First-principles data

Within vdW-DF-C09, antifluorite Mg2Si (ε_[111] = +1%, uniaxial) is found to have a mean atomic volume of 21.7 Å³ per atom. As measured, unstrained Mg2Si (Fm-3m) has a volume of 21.22 Å³/atom (diffraction).